{"formula": "tetragonal Ge1 Si14 Sn1", "sg": "P-42m", "case": "neutral Cu interstitial defect, 32-atom cell, from the pure elements", "xc": "PBEsol", "defect formation energy [eV]": 1.21}
{"formula": "triclinic Ge1 Lu1 O7 Sc1 Si1", "sg": "P1", "xc": "HSE06", "theoretical band gap [eV]": 6.42}
{"formula": "(11-20)-oriented rhombohedral In1 K1 S2 surface", "sg": "R-3m", "case": "7.8 Å film", "xc": "PBEsol", "ionization potential [eV]": 5.28}
{"formula": "(001)-oriented monoclinic zirconium dioxide surface", "case": "7.8 Å film", "xc": "HSE06@PBE", "ionization potential [eV]": 8.37}
{"formula": "C54 TiSi2", "sg": "Fddd", "case": "(001) surface, 4.3 Å film", "xc": "LDA", "work function [eV]": 4.23, "observed": "TiSi2 (Fddd): work function = 3.95 eV"}
{"formula": "orthorhombic Hf1 O8 Ti1 V2", "sg": "C222", "xc": "AM05", "remark": "doubtful: it includes the strain energy of another functional's geometry", "energy of mixing from TiVO4 and HfVO4 in the I-4m2 structure [meV/atom]": -0.067}
{"formula": "WMoN", "sg": "I-4m2", "case": "(100) surface, 4.2 Å film", "xc": "r2SCAN", "density of states within about 0.2 eV of the Fermi level [states/eV per atom]": 0.797}
{"formula": "rhombohedral Al3 Ga1 O6", "sg": "R3", "case": "neutral O vacancy (site 1 of 2), 40-atom cell, from the pure elements", "xc": "SevenNet-0 (machine-learned potential)", "defect formation energy [eV]": 5.92}
{"formula": "zinc-blende InAs", "sg": "F-43m", "case": "neutral In vacancy, 32-atom cell", "xc": "PBE", "remark": "doubtful", "net spin moment of the cell [μB]": 0.000, "largest spin moment on one atom [μB]": 0.000}
{"formula": "tetragonal HfO2 (hafnia)", "sg": "P4_2/nmc", "case": "(100) surface, 3.6 Å film", "xc": "HSE06@PBE", "theoretical band gap [eV]": 5.56, "observed": "bulk HfO2 (phase not stated): band gap = 5.68 eV"}
{"formula": "monoclinic Bi1 S3 Sb1", "sg": "P2_1/m", "case": "nanosheet, 1 layer", "xc": "PBE+D3(BJ)", "remark": "doubtful", "hole mass (harmonic mean over directions) [m_e]": 0.713}
{"formula": "rhombohedral Ga1 In1 P2", "sg": "R-3m", "xc": "PET-OMat-S (machine-learned potential)", "volume [Å³ per atom]": 19.1}
{"formula": "InCl", "sg": "Cmcm", "case": "(100) surface, 6.4 Å film", "xc": "PBEsol", "ionization potential [eV]": 5.13}
{"formula": "scheelite-type PbWO4", "sg": "I41/a", "xc": "LDA", "remark": "doubtful: it includes the strain energy of another functional's geometry", "energy of formation [eV per atom]": -2.20, "observed": "formation enthalpy = -1.9369 eV/atom (298 K)"}
{"formula": "D023 Pd3Tl", "case": "neutral H interstitial defect, 32-atom cell, Pd-rich", "xc": "BLYP", "remark": "doubtful: it includes the strain energy of another functional's geometry", "defect formation energy [eV]": 0.15}
{"formula": "(110)-oriented cubic Li1 Na1 Se1 surface", "sg": "F-43m", "case": "13.8 Å film", "xc": "PBE", "remark": "doubtful: the cells may differ in a second way, such as a distortion that only some of them made, so their differences needn't come from the stated change", "ionization potential [eV]": 4.43}
{"formula": "NaCl", "case": "(001) film, about 14 Å thick, with K for the outermost Na", "xc": "PBE", "electron affinity [eV]": 0.84}
{"formula": "monoclinic Ge2 S1 Se1", "sg": "P2_1/m", "case": "nanosheet, 3 layers", "xc": "rev-vdW-DF2", "ionization potential [eV]": 4.88, "observed": "Ge2 S1 Se1 (alloy, Pnma): ionisation energy = 5.6 eV (XPS)"}
{"formula": "tetragonal Ge3 La1 Rh1", "sg": "I4mm", "xc": "PBE", "energy of formation [eV per atom]": -0.76}
{"formula": "Cu", "sg": "Fm-3m", "xc": "r2SCAN", "density of states within about 0.4 eV of the Fermi level [states/eV per atom]": 0.316}
{"formula": "Ga2O3 (gallium(III) oxide)", "case": "(100)-oriented slab, about 12 Å thick, with Al for the outermost Ga", "xc": "AM05", "electron affinity [eV]": 4.43}
{"formula": "trigonal C2 Mo1 W1", "sg": "P-3m1", "xc": "MACE-MPA-0 (machine-learned potential)", "volume [Å³ per atom]": 10.4}
{"formula": "monoclinic Mo1 O6 W1", "sg": "Pm", "case": "nanosheet, 1 layer", "xc": "r2SCAN", "mean electron mass [electron masses]": 0.53}
{"formula": "cubic CuS2 (copper disulfide)", "sg": "Pa-3", "case": "neutral S vacancy, 24-atom cell", "xc": "PBE", "largest shift of a host atom [Å]": 0.139}